Simulation summary

formula	space group	system	expt.	functional	result
HfWTi2Si4	Pmm2, #25	-	-	PBEsol+SOC	near-Fermi-level density of states (DOS, window half-width ≈ 0.2 eV) 0.522 states/eV per atom
FeCo8	I4/mmm	-1% uniaxial strain along [110]	-	HSE	near-Fermi-level density of states (DOS, window half-width ≈ 0.2 eV) 0.272 states/eV per atom; spin polarization near the Fermi level -30.41 %; max. atomic spin moment ms 3.261 Bohr magnetons
Zr2HgGa	P4/mmm, #123	-	-	LDA	near-Fermi-level density of states (DOS, window half-width ≈ 0.2 eV) 0.762 states/eV per atom; average vF 3.954 10⁵ m/s
HfTi3N2	P4mm	+2.25% uniaxial strain along [001], other dimensions held	-	vdW-DF3-opt2	near-Fermi-level density of states (DOS, window half-width ≈ 0.2 eV) 0.510 states/eV per atom
B20 MnSi	P213	-	ordered moment = 0.4 μB (cubic B20, for Mn, helimagnetic ordered state)	LDA	near-Fermi-level density of states (DOS, window half-width ≈ 0.2 eV) 0.951 states/eV per atom; spin polarization near the Fermi level -6.58 %; max. atomic spin moment ms 0.611 Bohr magnetons
Ni	Fm-3m	-	ordered moment = 0.6 μB (for Ni, reduced to saturation at 0 K)	WC	near-Fermi-level density of states (DOS, window half-width ≈ 0.2 eV) 1.647 states/eV per atom; average vF 2.835 10⁵ m/s; spin polarization near the Fermi level -79.25 %; max. atomic spin moment ms 0.659 Bohr magnetons
Ag7Cu	P4/mmm, #123	under biaxial strain of -2% in the (110) plane	-	vdW-DF-cx	near-Fermi-level density of states (DOS, window half-width ≈ 0.2 eV) 0.275 states/eV per atom
La4Ru4AlGa	C2	-	-	GGA-PBEsol	near-Fermi-level density of states (DOS, window half-width ≈ 0.2 eV) 0.596 states/eV per atom
Ru5CoNi	R3m, #160	-	-	TM	near-Fermi-level density of states (DOS, window half-width ≈ 0.2 eV) 1.174 states/eV per atom; spin polarization near the Fermi level -19.38 %; max. atomic spin moment ms 1.704 Bohr magnetons
V3Ni	Pm-3n	-2% uniaxial strain along [111]	-	GGA-PBEsol	near-Fermi-level density of states (DOS, window half-width ≈ 0.2 eV) 1.457 states/eV per atom; E(ε) − E(0) 3.514 meV per atom; σ (uniaxial, tension positive) -4.500 GPa
Mn4HgGaC2	P-6m2, #187	spin-restricted	-	MN15-L	near-Fermi-level density of states (DOS, window half-width ≈ 0.2 eV) 1.306 states/eV per atom
ordered HfIrCoIn0.5Ga0.5	P-4m2, #115	-	-	r²SCAN+rVV10	near-Fermi-level density of states (DOS, window half-width ≈ 0.2 eV) 0.588 states/eV per atom